First-principles data

1T-SnSe2 in P-3m1 | r2SCAN+rVV10 (remark: doubtful: it includes the strain energy of another functional's geometry) | formation energy: -0.46 eV per atom [measured: formation enthalpy = -120 kJ/mol, or -0.43 eV/atom (298 K, thermochemical tables)]
BaSbTe2F in P21/c | r2SCAN+D3(BJ) | formation energy: -1.74 eV per atom
InGa2B2Bi5 in R3m | MACE-MPA-0 (machine-learned potential) | formation energy: 0.42 eV per atom
Ca2TaZrO6 in R3 | DFT-HSE06 (remark: doubtful: it includes the strain energy of another functional's geometry) | formation energy: -3.11 eV per atom
Sn2TiHfSe2Te6 in P1 | rVV10 (remark: doubtful: it relaxed to a cell whose proportions differ from the given one's by over 8%) | formation energy: -0.44 eV per atom
GaAlIn2S4 in P1 | DFT-r2SCAN | formation energy: -0.82 eV per atom
WCrPt2 in Cmmm | DFT-r2SCAN (remark: not the ground state) | formation energy: -0.19 eV per atom
Ga3Sc5N8 in C222 | DFT-r2SCAN | formation energy: -1.40 eV per atom
Ni2MnAs in P4/mmm | MS-B86bl (remark: doubtful: it includes the strain energy of another functional's geometry) | formation energy: -0.26 eV per atom
NbZrN in P4/nmm | optB86b-vdW | formation energy: -1.27 eV per atom
W3Ti2Zr2N7 in R3m | PET-OMat-S (machine-learned potential) | formation energy: -0.96 eV per atom
ZnK2S2 in Ibam | DFT-r2SCAN | formation energy: -1.27 eV per atom
CsCl-type ZnO | revTPSS | formation energy: -0.83 eV per atom [measured: ZnO (zincite, P63mc): formation enthalpy = -348.3 kJ/mol, or -1.805 eV/atom (298 K)]
W6S3O in Amm2 | rev-vdW-DF2 (remark: doubtful: it includes the strain energy of another functional's geometry) | formation energy: -0.26 eV per atom
Al6AgBa in P4/mmm | DFT-HSE06 (remark: doubtful: it includes the strain energy of another functional's geometry) | formation energy: -0.20 eV per atom
Hf3PtS2Se6 in P2/m | r2SCAN+rVV10 (remark: doubtful: it includes the strain energy of another functional's geometry) | formation energy: -1.25 eV per atom
Lu4SiSe3 in I4/mmm | DFT-r2SCAN (remark: doubtful: it includes the strain energy of another functional's geometry) | formation energy: -1.66 eV per atom
Zn6Cd2Mg in C2/m | SevenNet-0 (machine-learned potential) | formation energy: 0.02 eV per atom
SnIr7 in Fm-3m | OFR2 (remark: doubtful: it includes the strain energy of another functional's geometry) | formation energy: 0.02 eV per atom
Cu5Si in C2/m | RPA@r2SCAN | formation energy: -0.03 eV per atom
AlTlPAs in I41md | MS2 (remark: doubtful: it includes the strain energy of another functional's geometry) | formation energy: 0.00 eV per atom
LaCuGe in P63/mmc | MACE-MPA-0 (machine-learned potential) | formation energy: -0.68 eV per atom
CuAg in P21/m | DFT-PBEsol | formation energy: 0.08 eV per atom
WSb2 in I4/mcm | rev-vdW-DF2 | formation energy: 0.48 eV per atom
Nb5TaC6 in R32 | DFT-r2SCAN (remark: doubtful: the cells may differ in a second way, such as a distortion that only some of them made, so their differences needn't come from the stated change) | formation energy: -0.59 eV per atom
Ag2MgSiTe4 in I-42m | PET-OMAD-S (machine-learned potential) | formation energy: -0.21 eV per atom
B7NP6 in R3m | MACE-MPA-0 (machine-learned potential) | formation energy: -0.32 eV per atom
CaZrN2 in I41/amd | PET-MAD-S 1.6 (machine-learned potential) | formation energy: -1.71 eV per atom
Sn4SSeTe2 in P4/mmm | vdW-DF-C09 (remark: doubtful: it includes the strain energy of another functional's geometry) | formation energy: -0.40 eV per atom
Zr6Si2BC in C2/m | SCAN (remark: doubtful: it includes the strain energy of another functional's geometry) | formation energy: -0.79 eV per atom
AlGaO3 in Pnma | SCAN (remark: doubtful: it includes the strain energy of another functional's geometry) | formation energy: -2.66 eV per atom
Zn3MgCa4Ge4 in Imm2 | DFT-PBEsol | formation energy: -0.53 eV per atom